Simulation summary

Crystal; Space group; Case; Functional; Remark; Result; lab value
Sc2InAl2N5; I4/mmm; under uniaxial strain of -1% in the [001] direction; PBEsol; -; "lattice constant a 3.123 Å; lattice constant c 21.45 Å; density 5.218 g/cm³; mean distance to the nearest neighbour 2.024 Å; shortest distance from Al to its first shell of neighbours 1.909 Å; longest distance from Al to its first shell of neighbours 2.209 Å"; -
NbWV2O8; P2/m; +0.75% uniaxial strain along [100]; PBE; -; "lattice constant a 4.784 Å; lattice constant b 2.931 Å; lattice constant c 9.451 Å; density 6.351 g/cm³; mean distance to the nearest neighbour 1.972 Å; shortest distance from O to its first shell of neighbours 1.934 Å"; -
Ti5Nb5Ge6; Amm2; under uniaxial strain of +2.4% in the [100] direction; PBEsol; -; "lattice constant a 5.388 Å; lattice constant b 13.07 Å; lattice constant c 7.581 Å; density 7.091 g/cm³; mean distance to the nearest neighbour 2.591 Å; shortest distance from Ge to its first shell of neighbours 2.547 Å"; -
In7GaTe4Se4; Pm; under uniaxial strain of -1% in the [100] direction; r2SCAN+D3(BJ); -; "lattice constant a 7.095 Å; lattice constant b 4.154 Å; lattice constant c 17.38 Å; density 5.510 g/cm³; mean distance to the nearest neighbour 2.679 Å; shortest distance from Ga to its first shell of neighbours 2.498 Å"; -
S; P3121; -; PBE; doubtful; lattice constant a 5.171 Å; -
GaInAsSb; C2/m; -; PBEsol; -; "lattice constant a 5.940 Å; lattice constant b 5.637 Å; lattice constant c 6.097 Å; density 7.048 g/cm³; mean distance to the nearest neighbour 2.818 Å; β of the conventional cell 118.4 °"; -
A15 Nb3Sn; Pm-3n; P = 3 GPa; PBEsol; -; "lattice constant a 5.230 Å; density 9.227 g/cm³; mean distance to the nearest neighbour 2.692 Å; shortest distance from Sn to its first shell of neighbours 2.924 Å; longest distance from Sn to its first shell of neighbours 2.924 Å; change in volume -1.644 %"; Nb3Sn (Pm-3n) at ambient pressure: a = 5.29 Å, density 8.91 g/cm³ (x-ray lattice parameters)
Lu2Zn17; R-3m; (0001)-plane biaxial strain: +0.8%; PBEsol; -; "lattice constant a 8.820 Å; lattice constant c 12.77 Å; density 8.461 g/cm³; mean distance to the nearest neighbour 2.570 Å; shortest distance from Zn to its first shell of neighbours 2.502 Å; longest distance from Zn to its first shell of neighbours 3.105 Å"; unstrained Lu2Zn17 (R-3m): a = 8.922, c = 13.102 Å (diffraction)
LiMg; P4/mmm; -; PBEsol; doubtful: the k-mesh, or the interpolation on it, may be too coarse; "lattice constant a 3.371 Å; lattice constant c 3.500 Å"; -
orthorhombic ZrRuP; -; under uniaxial strain of -0.5% in the [001] direction; r2SCAN; -; "lattice constant a 6.457 Å; lattice constant b 3.888 Å; lattice constant c 7.279 Å; density 8.115 g/cm³; mean distance to the nearest neighbour 2.515 Å; shortest distance from P to its first shell of neighbours 2.397 Å"; ZrRuP (Pnma): a = 6.417, b = 3.862, c = 7.322 Å (on the paper's own axes)
In2SeS; P21/m; -; PBE+D3(BJ); -; "lattice constant a 4.410 Å; lattice constant b 4.056 Å; lattice constant c 11.00 Å; density 5.751 g/cm³; mean distance to the nearest neighbour 2.621 Å; β of the conventional cell 91.07 °"; -
awaruite (FeNi3); -; under uniaxial strain of +1% in the [111] direction; PBEsol; -; "lattice constant a 3.494 Å; density 9.029 g/cm³; mean distance to the nearest neighbour 2.461 Å; shortest distance from Ni to its first shell of neighbours 2.461 Å; longest distance from Ni to its first shell of neighbours 2.481 Å; mean transverse strain -0.214 %"; unstrained FeNi3 (L1_2, Pm-3m): a = 3.555 Å
ordered Hf0.375Ti0.625Si; Pm; (001)-plane biaxial strain: +1%; PBE; -; "lattice constant a 6.766 Å; lattice constant b 3.741 Å; lattice constant c 10.14 Å; density 6.464 g/cm³; mean distance to the nearest neighbour 2.531 Å; shortest distance from Ti to its first shell of neighbours 2.548 Å"; -
SmCrB4; Pbam; -; PBE; -; "lattice constant a 5.999 Å; lattice constant b 11.60 Å; lattice constant c 3.505 Å"; -
Ba2SnTiO6; P4/mmm; -; PBEsol; -; "lattice constant a 4.061 Å; lattice constant c 8.084 Å; density 6.690 g/cm³; mean distance to the nearest neighbour 2.162 Å"; -
NiFe; R-3m; -; PBEsol; -; "lattice constant a 2.477 Å; lattice constant c 12.24 Å; density 8.771 g/cm³; mean distance to the nearest neighbour 2.477 Å; shortest distance from Ni to another atom 2.477 Å"; NiFe (tetrataenite, P4/mmm): density 8.28 g/cm³
Ru2CoPtSi8; R3m; -; PBEsol; -; "lattice constant a 3.801 Å; lattice constant c 41.52 Å; density 6.528 g/cm³; mean distance to the nearest neighbour 2.372 Å"; -
Si2SnGe; P31m; -; PBEsol; -; "lattice constant a 7.030 Å; lattice constant c 6.699 Å; density 4.301 g/cm³; mean distance to the nearest neighbour 2.429 Å; shortest distance from Ge to its first shell of neighbours 2.377 Å; longest distance from Ge to its first shell of neighbours 2.649 Å"; -
CoNiAl2; P2/m; -0.75% biaxial strain in the (010) plane; PBEsol; -; "lattice constant a 4.135 Å; lattice constant b 2.712 Å; lattice constant c 4.624 Å; density 5.923 g/cm³; mean distance to the nearest neighbour 2.460 Å; shortest distance from Al to its first shell of neighbours 2.460 Å"; -
cubic EuTiO3; -; -; PBE; -; "lattice constant a 3.928 Å; density 6.792 g/cm³; mean distance to the nearest neighbour 2.127 Å; shortest distance from O to its first shell of neighbours 1.964 Å; longest distance from O to its first shell of neighbours 1.964 Å"; a = 3.897 Å (perovskite, cubic or pseudocubic cell), density 6.952 g/cm³ (perovskite type, X-ray cell volume)
Cs2AgAuI3Cl3; Fmm2; -; PBE; -; "lattice constant a 11.29 Å; lattice constant b 12.54 Å; lattice constant c 11.17 Å; density 4.446 g/cm³; mean distance to the nearest neighbour 2.804 Å"; -
VAlO3; R32; -; PBEsol; -; "lattice constant a 4.919 Å; lattice constant c 13.20 Å; density 4.538 g/cm³; mean distance to the nearest neighbour 1.915 Å; shortest distance from V to its first shell of neighbours 1.956 Å; longest distance from V to its first shell of neighbours 2.057 Å"; -
Al2Se3; R3; -; r2SCAN; -; "lattice constant a 6.702 Å; lattice constant c 19.28 Å; density 3.864 g/cm³; mean distance to the nearest neighbour 2.348 Å; shortest distance from Se to its first shell of neighbours 2.283 Å; longest distance from Se to its first shell of neighbours 2.735 Å"; Al2Se3 (α): density 3.91 g/cm³
ordered Sn0.125Si0.875C; Cm; under uniaxial strain of -3% in the [001] direction; PBE; -; "lattice constant a 21.41 Å; lattice constant b 3.177 Å; lattice constant c 5.306 Å; density 3.908 g/cm³; mean distance to the nearest neighbour 1.889 Å; shortest distance from Si to its first shell of neighbours 1.812 Å"; -
In3AsSb2; I-4m2; -; PBEsol; -; "lattice constant a 4.519 Å; lattice constant c 19.07 Å; density 5.652 g/cm³; mean distance to the nearest neighbour 2.743 Å"; -
NbWCo4; P-6m2; -; r2SCAN; -; "lattice constant a 4.676 Å; lattice constant c 7.638 Å; density 11.77 g/cm³; mean distance to the nearest neighbour 2.455 Å; shortest distance from W to its first shell of neighbours 2.683 Å; longest distance from W to its first shell of neighbours 2.895 Å"; -
Fe2Co3Ni3; Pmmm; +4.5% biaxial strain in the (001) plane; PBEsol; -; "lattice constant a 3.631 Å; lattice constant b 3.668 Å; lattice constant c 6.500 Å; density 8.910 g/cm³; mean distance to the nearest neighbour 2.433 Å; shortest distance from Fe to its first shell of neighbours 2.427 Å"; -
Na2TaNbO6; Pmm2; P = 3 GPa; r2SCAN; -; "lattice constant a 3.915 Å; lattice constant b 7.831 Å; lattice constant c 3.971 Å; density 5.671 g/cm³; mean distance to the nearest neighbour 2.050 Å; shortest distance from O to its first shell of neighbours 1.851 Å"; -
GaSe; -; atomically thin sheet; r2SCAN; -; "lattice constant a 3.770 Å; mean distance to the nearest neighbour 2.453 Å; height between the outermost atoms 4.760 Å"; -
MnCoPdNi; Pmm2; +3% biaxial strain in the (001) plane; PBEsol; -; "lattice constant a 2.715 Å; lattice constant b 3.664 Å; lattice constant c 5.104 Å; density 9.126 g/cm³; mean distance to the nearest neighbour 2.447 Å; shortest distance from Mn to its first shell of neighbours 2.404 Å"; -
Ga3B3N5As; P3m1; at 0.5 GPa; r2SCAN+rVV10; -; "lattice constant a 2.804 Å; lattice constant c 17.64 Å; density 5.344 g/cm³; mean distance to the nearest neighbour 1.718 Å; shortest distance from As to its first shell of neighbours 2.440 Å; longest distance from As to its first shell of neighbours 2.440 Å"; -
RbMnTe2; I-4m2; -; PBEsol; -; "lattice constant a 4.320 Å; lattice constant c 14.18 Å; density 4.966 g/cm³; mean distance to the nearest neighbour 2.873 Å; shortest distance from Te to its first shell of neighbours 2.593 Å; longest distance from Te to its first shell of neighbours 2.593 Å"; a = 4.539, c = 15.055 Å (single crystal, single-crystal X-ray diffraction)